{"compound": "PtCs2C2", "space_group": "P-3m1", "method": "a fit to the RPA's screening (on r2SCAN's bands)", "inverse range of the screening [Å⁻¹]": 1.12}
{"compound": "TaHoO4", "space_group": "P2/c", "method": "HSE06 with spin-orbit coupling where it matters, at 300 K", "remark": "without spin-orbit coupling", "density-of-states mass of the electrons in HSE06 [mₑ]": 2.95}
{"compound": "BaDy2NiO5", "space_group": "Immm", "method": "r2SCAN+U", "remark": "4f moments left out", "largest atomic moment [μB]": 1.60, "magnetisation [T]": 0.00, "lead of parallel spins over the best other order [meV per magnetic atom]": -58}
{"compound": "ScPd7Si2", "space_group": "I4/mmm", "system": "(112) surface", "method": "r2SCAN meta-GGA", "surface energy [J/m²]": 1.70}
{"compound": "Cd2HgSeS2", "space_group": "Cmc21", "method": "r2SCAN+rVV10", "volume [Å³ per atom]": 26.3}
{"compound": "MgHgZn2Se4", "space_group": "I-42m", "method": "r2SCAN+rVV10", "density [g/cm³]": 5.62, "energy above competing phases [meV/atom]": 29, "cohesive energy [eV/atom]": 2.91}
{"compound": "InGa7Ti8F48", "space_group": "P-1", "method": "r2SCAN+U", "energy of formation [eV per atom]": -3.29}
{"compound": "ZnRuNb6 (321) surface", "space_group": "Pm-3", "method": "r2SCAN meta-GGA", "surface energy [J/m²]": 2.63}
{"compound": "AuNa3O", "space_group": "Pm-3m", "method": "r2SCAN meta-GGA", "volume [Å³ per atom]": 18.7}
{"compound": "alpha-GaN", "system": "Cu_{Ga}", "method": "r2SCAN, against HSE06's band edges", "defect's donor level, below the conduction-band bottom [eV]": 2.57, "defect's acceptor level, above the valence-band top [eV]": 1.55, "defect's deepest level, from the nearer band edge [eV]": 1.55}
{"compound": "AlCa3N3", "space_group": "P63/m", "system": "V_{N}^0", "method": "r2SCAN meta-GGA", "remark": "unsure", "change of the net moment by a vacancy [μB]": 0.00}
{"compound": "Rh2Se9Cl6", "space_group": "I41/a", "method": "r2SCAN+rVV10", "net moment [μB per atom]": 0.00}
{"compound": "Zr2GeTe (0001) surface", "space_group": "P63/mmc", "method": "r2SCAN meta-GGA", "work function [eV]": 4.55}
{"compound": "MoNbSi4", "space_group": "P2", "method": "r2SCAN meta-GGA", "volume [Å³ per atom]": 13.9}
{"compound": "EuY", "space_group": "R3m", "method": "r2SCAN meta-GGA", "volume [Å³ per atom]": 36.6}
{"compound": "BiAsS3", "space_group": "Pna21", "method": "DD-r2SCANH with spin-orbit coupling", "excess of the least direct gap over the band gap by DD-r2SCANH [eV]": 0.07}
{"compound": "Al2Mo3Nb3 (21-31) surface", "space_group": "R32", "method": "r2SCAN meta-GGA", "surface energy [J/m²]": 2.53}
{"compound": "Sc5S7 (101) surface", "space_group": "C2/m", "method": "r2SCAN meta-GGA", "work function [eV]": 4.39}
{"compound": "CuHg2BSe4", "space_group": "I-4", "system": "interstitial Li", "method": "the study of a defect (r2SCAN, against HSE06's band edges)", "defect's formation energy in mid-gap, under the growth that favours it [eV]": 0.68, "interstitial's formation energy in mid-gap, from its element [eV]": -1.45}
{"compound": "In4CdSb4Se", "space_group": "R3m", "method": "HSE06+D3", "calculated least direct gap [eV]": 0.48, "calculated band gap with spin-orbit coupling [eV]": 0.22, "density [g/cm³]": 5.84, "energy above competing phases [meV/atom]": 21}
{"compound": "Re8CrCe8Ca7H48", "space_group": "F-43m", "method": "r2SCAN meta-GGA", "remark": "the magnetic order is undecided", "largest atomic moment [μB]": 3.96, "magnetisation [T]": 0.18, "lead of parallel spins over the best other order [meV per magnetic atom]": 1}
{"compound": "langasite NbFe3Ba3Si2O14", "method": "r2SCAN+U", "remark": "the magnetic order is undecided", "net moment [μB per atom]": 0.22}
{"compound": "Al2Sr3O6", "space_group": "R-3", "method": "an estimate of Ce³⁺'s light (PBEsol ΔSCF and a learned potential's force constants)", "estimated Stokes shift of Ce³⁺ [eV]": 0.33, "estimated width of each of Ce³⁺'s two emission bands at 300 K [meV]": 242}
{"compound": "ordered In0.5Al0.5P (112) surface", "space_group": "P-4m2", "method": "the study of adsorption in HSE06+D4 (starting from r2SCAN's structures)", "adsorption energy of CO by HSE06+D4 [eV]": -0.68}